We ran r²SCAN+rVV10 on MgS (space group P63/mmc) and found that its mean atomic volume is 20.9 A^3/atom. Measurements on MgS (Fm-3m) find a volume of 17.61 Å³/atom (diffraction).